## MgHfIrZn in F4̄3m, cubic
MS2 results
average volume per atom: 16.3 Å^3/atom

## LaPtSb in I41md
DFT (PBEsol) results
average volume per atom: 25.1 Å^3/atom

## ZnHfN₂ in P3m1, trigonal, uniaxially strained by +3% along [0001]
rev-vdW-DF2 results
average volume per atom: 12.3 Å^3/atom

## PtSnS in Pca2₁, orthorhombic
DFT (PBEsol) results
average volume per atom: 19.0 Å^3/atom

## Ag2B2Te2SSe in C2
DFT (r2SCAN) results
average volume per atom: 20.7 Å^3/atom

## SrNbSbO₆ in Cm, monoclinic
DFT (PBEsol) results
average volume per atom: 14.8 Å^3/atom

## Al2PAs in P3m1
DFT (r2SCAN) results
average volume per atom: 21.6 Å^3/atom

## InGa7Se6S2 in P3m1
PET-OMAD-S+D3(BJ) (machine-learned potential) results
average volume per atom: 22.7 Å^3/atom

## Zr₂S in P6₃/mmc, hexagonal, uniaxially strained by +1.5% along [0001]
GFN1-xTB (tight binding) results
average volume per atom: 24.9 Å^3/atom

## ZnGe in Cm, monoclinic
DFT (PBEsol) results
average volume per atom: 19.3 Å^3/atom

## Cs₂CdZnP₂ in P6̄m2, hexagonal
MS2 results
average volume per atom: 30.6 Å^3/atom

## CsMgAgS₂ in Cmme, orthorhombic, (010) plane strained biaxially by +3%
DFT (PBEsol) results
average volume per atom: 27.5 Å^3/atom

## cubic NO₂ in Im3̄, cubic
rev-vdW-DF2 results
average volume per atom: 12.8 Å^3/atom
experimental value: volume 12.94 Å³/atom (100 K, diffraction)

## HfCoV₂Ge₂ in I4mm, tetragonal
DFT (r2SCAN) results
average volume per atom: 15.1 Å^3/atom

## ScAgGa in P6̄m2, hexagonal, uniaxially strained by -0.75% along [11̄00]
rSCAN results
average volume per atom: 18.4 Å^3/atom

## TiO in P6̄m2, hexagonal
MACE-MPA-0 (machine-learned potential) results
average volume per atom: 9.6 Å^3/atom
experimental value: TiO (Fm-3m): volume 9.89 Å³/atom (diffraction)